Calculations on Nb3Te in P4/nmm with r2SCAN yield a K0 of 59 GPa. With r2SCAN, we obtain for rhombohedral TbHfN₂ in R3̄m, #166 a K0 of 226 GPa. With r2SCAN, we obtain for CaCu5-type ThIr₅ a K0 of 265 GPa. With r2SCAN, we obtain for orthorhombic Gd₂AuGe in Amm2, #38 a K0 of 82 GPa. With PBEsol, we obtain for Fe9Co7 in Pm-3m a K0 of 222 GPa. Calculations on Mg2V3O8 in P63mc with r2SCAN+U yield a K0 of 152 GPa. Calculations on tetragonal GdAg₂ in I4/mmm, #139 with r2SCAN yield a K0 of 79 GPa. Calculations on beta-NaFeO2-type LiGaS₂ with r2SCAN+rVV10 yield a K0 of 49 GPa. Calculations on cubic Co₃Pt in Pm3̄m, #221 with r2SCAN yield a K0 of 207 GPa. Calculations on tetragonal NaIn₂AsSe₂ in I4̄m2, #119 with r2SCAN+rVV10 yield a K0 of 39 GPa. With r2SCAN, we obtain for L12 ScRh₃ a K0 of 205 GPa. Calculations on rhombohedral Li₂MoBr₆ in R3̄, #148 with r2SCAN+rVV10 yield a K0 of 19 GPa. With r2SCAN, we obtain for Fe2Co2NiAl in P-3m1 a K0 of 184 GPa. With r2SCAN, we obtain for Hf3Zr9O4 in R32 a K0 of 145 GPa. Calculations on monoclinic ordered GeSe₀.₅S₀.₅ in P2₁/m, #11 with r2SCAN yield a K0 of 23 GPa. With r2SCAN+rVV10, we obtain for monoclinic La₂(CN₂)₃ in C2/m, #12 a K0 of 92 GPa. Calculations on hexagonal ZrSb in P6₃/mmc, #194 with r2SCAN yield a K0 of 98 GPa. With r2SCAN, we obtain for cubic Ru₂BeGe in Fm3̄m, #225 a K0 of 248 GPa. With r2SCAN, we obtain for orthorhombic Sr₂ZnS₃ in Pnma, #62 a K0 of 52 GPa. With r2SCAN+rVV10, we obtain for CsDy5S8 in C2/m a K0 of 45 GPa. Calculations on trigonal Th₂SiCl₂ in P3̄m1, #164 with r2SCAN+D4 yield a K0 of 33 GPa. Calculations on hexagonal Mo₂Ge₂C in P6₃/mmc, #194 with r2SCAN yield a K0 of 178 GPa. With r2SCAN, we obtain for monoclinic ScTi₃N₄ in C2/m, #12 a K0 of 272 GPa. Experiment gives InVO4 (Cmcm) a bulk modulus of 69 GPa (powder, synchrotron X-ray diffraction in a diamond-anvil cell). Calculations on orthorhombic InVO₄ in Cmcm, #63 with r2SCAN yield a K0 of 87 GPa. With r2SCAN, we obtain for TiPtGa in P63/mmc a K0 of 170 GPa. Calculations on Ta3GaSi in Pmc21 with r2SCAN yield a K0 of 211 GPa. With r2SCAN+rVV10, we obtain for TaS3 in C2/m a K0 of 41 GPa. Calculations on cubic Au₇Zn in Fm3̄m, #225 with r2SCAN+rVV10 yield a K0 of 161 GPa. With r2SCAN+U, we obtain for monoclinic BaW₂O₆ in C2/m, #12 a K0 of 91 GPa. Calculations on monoclinic Cu₇Ti₁₀S₂₀ in Cm, #8 with r2SCAN+rVV10 yield a K0 of 87 GPa. With PBEsol, we obtain for Ruddlesden-Popper Sr₃Mo₂O₇ a K0 of 163 GPa. With r2SCAN, we obtain for BaAuSb in P63/mmc a K0 of 50 GPa.